Calculations on Mg5Rh2Pd (space group Pbam) with r²SCAN yield a main component Vzz of the EFG tensor at Rh of 0.56 ×10²¹ V/m², a quadrupole asymmetry parameter for rhodium of 0.72, a main component Vzz of the EFG tensor at Pd of 8.38 ×10²¹ V/m², a quadrupole asymmetry parameter for palladium of 0.36, a Pd NQCC (absolute value) of 134 MHz and a highest nuclear quadrupole resonance frequency of palladium of 39.2 MHz.

With r²SCAN+rVV10, we obtain for orthorhombic ThMnRbS3 (space group Cmcm) a main component Vzz of the EFG tensor at Rb of 1.26 ×10²¹ V/m², a quadrupole asymmetry parameter for rubidium of 0.64, a Rb NQCC (absolute value) of 4.08 MHz, a highest nuclear quadrupole resonance frequency of rubidium of 2.17 MHz, a main component Vzz of the EFG tensor at Mn of -5.46 ×10²¹ V/m² and a quadrupole asymmetry parameter for manganese of 0.94.

With r²SCAN+rVV10, we obtain for monoclinic BiCa2LiSe4 (space group P2/m) a main component Vzz of the EFG tensor at Li of 0.014 ×10²¹ V/m², a quadrupole asymmetry parameter for lithium of 0.37, a Li NQCC (absolute value) of 0.014 MHz, a highest nuclear quadrupole resonance frequency of lithium of 0.007 MHz, a main component Vzz of the EFG tensor at Bi of -18.4 ×10²¹ V/m² and a quadrupole asymmetry parameter for bismuth of 0.20.

With r²SCAN, we obtain for rhombohedral Na3RhN6O12 (space group R-3m) a main component Vzz of the EFG tensor at Rh of 0.026 ×10²¹ V/m², a quadrupole asymmetry parameter for rhodium of 0.00, a main component Vzz of the EFG tensor at N of -7.14 ×10²¹ V/m², a quadrupole asymmetry parameter for nitrogen of 0.18, a N NQCC (absolute value) of 3.53 MHz and a highest nuclear quadrupole resonance frequency of nitrogen of 2.81 MHz.

With r²SCAN, we obtain for TlHgRhF6 (space group P312) a main component Vzz of the EFG tensor at Tl of -3.55 ×10²¹ V/m², a quadrupole asymmetry parameter for thallium of 0.00, a main component Vzz of the EFG tensor at Rh of -2.53 ×10²¹ V/m², a quadrupole asymmetry parameter for rhodium of 0.00, a main component Vzz of the EFG tensor at F of 12.2 ×10²¹ V/m² and a quadrupole asymmetry parameter for fluorine of 0.85.

Calculations on Ag3TaF8 (space group C2/c) with r²SCAN yield a main component Vzz of the EFG tensor at Ta of 20.6 ×10²¹ V/m², a quadrupole asymmetry parameter for tantalum of 0.60, a Ta NQCC (absolute value) of 1580 MHz and a highest nuclear quadrupole resonance frequency of tantalum of 326 MHz.

Calculations on orthorhombic PtSrO3 (space group Pnma) with r²SCAN yield a main component Vzz of the EFG tensor at Sr of -5.00 ×10²¹ V/m², a quadrupole asymmetry parameter for strontium of 0.77, a Sr NQCC (absolute value) of 36.9 MHz and a highest nuclear quadrupole resonance frequency of strontium of 5.85 MHz.

With r²SCAN, we obtain for orthorhombic CuNi2Ba2 (space group Immm) a main component Vzz of the EFG tensor at Ba of 5.60 ×10²¹ V/m², a quadrupole asymmetry parameter for barium of 0.59, a Ba NQCC (absolute value) of 32.0 MHz, a highest nuclear quadrupole resonance frequency of barium of 16.9 MHz, a main component Vzz of the EFG tensor at Ni of -3.58 ×10²¹ V/m² and a quadrupole asymmetry parameter for nickel of 0.99.

Calculations on orthorhombic Ir4RhV (space group Cmmm) with r²SCAN yield a main component Vzz of the EFG tensor at V of 1.42 ×10²¹ V/m², a quadrupole asymmetry parameter for vanadium of 0.48, a V NQCC (absolute value) of 1.78 MHz, a highest nuclear quadrupole resonance frequency of vanadium of 0.372 MHz, a main component Vzz of the EFG tensor at Rh of -2.49 ×10²¹ V/m² and a quadrupole asymmetry parameter for rhodium of 0.39.

With r²SCAN+rVV10, we obtain for rhombohedral SnY3Rb3Se8 (space group R-3m) a main component Vzz of the EFG tensor at Sn of -1.51 ×10²¹ V/m² and a quadrupole asymmetry parameter for tin of 0.00.

Calculations on orthorhombic Pd4SrB (space group Pnma) with r²SCAN yield a main component Vzz of the EFG tensor at Sr of -4.62 ×10²¹ V/m², a quadrupole asymmetry parameter for strontium of 0.83, a Sr NQCC (absolute value) of 34.1 MHz, a highest nuclear quadrupole resonance frequency of strontium of 5.36 MHz, a main component Vzz of the EFG tensor at B of -0.65 ×10²¹ V/m² and a quadrupole asymmetry parameter for boron of 0.59.

Calculations on rhombohedral Sn2Au4CaBa (space group R-3m) with r²SCAN yield a main component Vzz of the EFG tensor at Ba of -1.76 ×10²¹ V/m², a quadrupole asymmetry parameter for barium of 0.00, a Ba NQCC (absolute value) of 10.1 MHz, a highest nuclear quadrupole resonance frequency of barium of 5.03 MHz, a main component Vzz of the EFG tensor at Ca of 0.64 ×10²¹ V/m² and a quadrupole asymmetry parameter for calcium of 0.00.

Calculations on monoclinic GaPd2Ca8 (space group Cm) with r²SCAN yield a main component Vzz of the EFG tensor at Pd of -3.39 ×10²¹ V/m², a quadrupole asymmetry parameter for palladium of 0.35, a Pd NQCC (absolute value) of 54.0 MHz, a highest nuclear quadrupole resonance frequency of palladium of 15.8 MHz, a main component Vzz of the EFG tensor at Ga of 2.60 ×10²¹ V/m² and a quadrupole asymmetry parameter for gallium of 0.61.

As measured, MgSO4 (Cmcm) has a field gradient asymmetry of 0.91 (for S, by solid-state NMR). Calculations on β-MgSO4 with r²SCAN yield a main component Vzz of the EFG tensor at Mg of 2.24 ×10²¹ V/m², a quadrupole asymmetry parameter for magnesium of 0.98, a Mg NQCC (absolute value) of 10.8 MHz, a highest nuclear quadrupole resonance frequency of magnesium of 2.86 MHz, a main component Vzz of the EFG tensor at S of 0.93 ×10²¹ V/m² and a quadrupole asymmetry parameter for sulfur of 0.41.

With r²SCAN, we obtain for hexagonal Al3FeLa2 (space group P6_3/mmc) a main component Vzz of the EFG tensor at La of 13.0 ×10²¹ V/m², a quadrupole asymmetry parameter for lanthanum of 0.01, a La NQCC (absolute value) of 65.0 MHz, a highest nuclear quadrupole resonance frequency of lanthanum of 13.9 MHz, a main component Vzz of the EFG tensor at Fe of -3.73 ×10²¹ V/m² and a quadrupole asymmetry parameter for iron of 0.07.

Calculations on monoclinic ordered Ba0.5Sr1.5Pt (space group C2/m) with r²SCAN+rVV10 yield a main component Vzz of the EFG tensor at Ba of 1.52 ×10²¹ V/m², a quadrupole asymmetry parameter for barium of 0.74, a Ba NQCC (absolute value) of 8.69 MHz and a highest nuclear quadrupole resonance frequency of barium of 4.73 MHz.

Calculations on monoclinic Cr2MnLi3Se6 (space group C2/m) with r²SCAN yield a main component Vzz of the EFG tensor at Mn of 0.66 ×10²¹ V/m², a quadrupole asymmetry parameter for manganese of 0.29, a Mn NQCC (absolute value) of 5.30 MHz, a highest nuclear quadrupole resonance frequency of manganese of 1.56 MHz, a main component Vzz of the EFG tensor at Cr of 0.57 ×10²¹ V/m² and a quadrupole asymmetry parameter for chromium of 0.33.

With r²SCAN, we obtain for tetragonal RhTa4Si (space group P4/mcc) a main component Vzz of the EFG tensor at Ta of 10.9 ×10²¹ V/m², a quadrupole asymmetry parameter for tantalum of 0.26, a Ta NQCC (absolute value) of 833 MHz, a highest nuclear quadrupole resonance frequency of tantalum of 177 MHz, a main component Vzz of the EFG tensor at Rh of -4.85 ×10²¹ V/m² and a quadrupole asymmetry parameter for rhodium of 0.00.

With r²SCAN, we obtain for CaSc4Al5 (space group P4/mmm) a main component Vzz of the EFG tensor at Ca of -0.88 ×10²¹ V/m², a quadrupole asymmetry parameter for calcium of 0.00, a Ca NQCC (absolute value) of 0.872 MHz and a highest nuclear quadrupole resonance frequency of calcium of 0.187 MHz.

With r²SCAN+rVV10, we obtain for triclinic ScPSe3S (space group P-1) a main component Vzz of the EFG tensor at S of 16.5 ×10²¹ V/m², a quadrupole asymmetry parameter for sulfur of 0.14, a S NQCC (absolute value) of 27.7 MHz and a highest nuclear quadrupole resonance frequency of sulfur of 13.9 MHz.

Calculations on orthorhombic FeZrP (space group Pnma) with r²SCAN yield a main component Vzz of the EFG tensor at Zr of -1.83 ×10²¹ V/m², a quadrupole asymmetry parameter for zirconium of 0.33, a Zr NQCC (absolute value) of 7.80 MHz, a highest nuclear quadrupole resonance frequency of zirconium of 2.29 MHz, a main component Vzz of the EFG tensor at Fe of -0.57 ×10²¹ V/m² and a quadrupole asymmetry parameter for iron of 0.78.

With r²SCAN+rVV10, we obtain for C10H10CaO8S2 (space group P-1) a main component Vzz of the EFG tensor at Ca of -1.63 ×10²¹ V/m², a quadrupole asymmetry parameter for calcium of 0.88, a Ca NQCC (absolute value) of 1.60 MHz and a highest nuclear quadrupole resonance frequency of calcium of 0.315 MHz.

With r²SCAN, we obtain for MoRhPd4 (space group P2/m) a main component Vzz of the EFG tensor at Mo of -4.26 ×10²¹ V/m², a quadrupole asymmetry parameter for molybdenum of 0.42, a Mo NQCC (absolute value) of 2.26 MHz, a highest nuclear quadrupole resonance frequency of molybdenum of 0.657 MHz, a main component Vzz of the EFG tensor at Rh of 3.82 ×10²¹ V/m² and a quadrupole asymmetry parameter for rhodium of 0.69.

With r²SCAN+rVV10, we obtain for orthorhombic ScTeS (space group Cmcm) a main component Vzz of the EFG tensor at S of 1.43 ×10²¹ V/m², a quadrupole asymmetry parameter for sulfur of 0.49, a S NQCC (absolute value) of 2.39 MHz and a highest nuclear quadrupole resonance frequency of sulfur of 1.24 MHz.

With r²SCAN+U+rVV10, we obtain for monoclinic C4H6K2MoO11 (space group P2_1) a main component Vzz of the EFG tensor at Mo of 10.0 ×10²¹ V/m², a quadrupole asymmetry parameter for molybdenum of 0.23, a Mo NQCC (absolute value) of 5.33 MHz and a highest nuclear quadrupole resonance frequency of molybdenum of 1.58 MHz.

Calculations on tetragonal CoFeSrSi2 (space group I-4m2) with r²SCAN yield a main component Vzz of the EFG tensor at Co of -1.94 ×10²¹ V/m², a quadrupole asymmetry parameter for cobalt of 0.00, a Co NQCC (absolute value) of 19.7 MHz, a highest nuclear quadrupole resonance frequency of cobalt of 4.21 MHz, a main component Vzz of the EFG tensor at Si of 4.29 ×10²¹ V/m² and a quadrupole asymmetry parameter for silicon of 0.30.

With r²SCAN, we obtain for Hg2AsP2Cl (space group C2/c) a main component Vzz of the EFG tensor at As of 13.4 ×10²¹ V/m², a quadrupole asymmetry parameter for arsenic of 0.91, an As NQCC (absolute value) of 101 MHz, a highest nuclear quadrupole resonance frequency of arsenic of 56.8 MHz, a main component Vzz of the EFG tensor at P of -6.63 ×10²¹ V/m² and a quadrupole asymmetry parameter for phosphorus of 0.67.

With r²SCAN, we obtain for tetragonal Sn4FeMg (space group I4/mcm) a main component Vzz of the EFG tensor at Mg of -1.45 ×10²¹ V/m², a quadrupole asymmetry parameter for magnesium of 0.00, a Mg NQCC (absolute value) of 6.99 MHz, a highest nuclear quadrupole resonance frequency of magnesium of 2.10 MHz, a main component Vzz of the EFG tensor at Sn of -10.8 ×10²¹ V/m² and a quadrupole asymmetry parameter for tin of 0.43.

With r²SCAN, we obtain for ScZrPdZn (space group P4mm) a main component Vzz of the EFG tensor at Zn of 1.71 ×10²¹ V/m², a quadrupole asymmetry parameter for zinc of 0.00, a Zn NQCC (absolute value) of 5.05 MHz and a highest nuclear quadrupole resonance frequency of zinc of 1.51 MHz.

Calculations on GaPSe2S2 (space group C2) with r²SCAN+rVV10 yield a main component Vzz of the EFG tensor at Ga of 2.44 ×10²¹ V/m², a quadrupole asymmetry parameter for gallium of 0.77, a Ga NQCC (absolute value) of 10.1 MHz, a highest nuclear quadrupole resonance frequency of gallium of 5.54 MHz, a main component Vzz of the EFG tensor at P of -0.33 ×10²¹ V/m² and a quadrupole asymmetry parameter for phosphorus of 0.04.

With r²SCAN, we obtain for monoclinic Bi2Ag2BaO6 (space group C2/m) a main component Vzz of the EFG tensor at Ag of -23.8 ×10²¹ V/m², a quadrupole asymmetry parameter for silver of 0.14, a main component Vzz of the EFG tensor at Ba of 15.0 ×10²¹ V/m², a quadrupole asymmetry parameter for barium of 0.82, a Ba NQCC (absolute value) of 85.3 MHz and a highest nuclear quadrupole resonance frequency of barium of 47.2 MHz.

Calculations on orthorhombic PdY4C2 (space group Cmcm) with r²SCAN yield a main component Vzz of the EFG tensor at Pd of -5.88 ×10²¹ V/m², a quadrupole asymmetry parameter for palladium of 0.04, a Pd NQCC (absolute value) of 93.8 MHz, a highest nuclear quadrupole resonance frequency of palladium of 28.1 MHz, a main component Vzz of the EFG tensor at C of 0.38 ×10²¹ V/m² and a quadrupole asymmetry parameter for carbon of 0.82.